Calculated properties

* Sc2Pd5Ag (Pbam): r2SCAN K_0 151 GPa
* SrN2 (I4/mmm): LDA K_0 90 GPa; vs experimental value: bulk modulus = 78 GPa (298 K, synchrotron powder XRD in a diamond-anvil cell)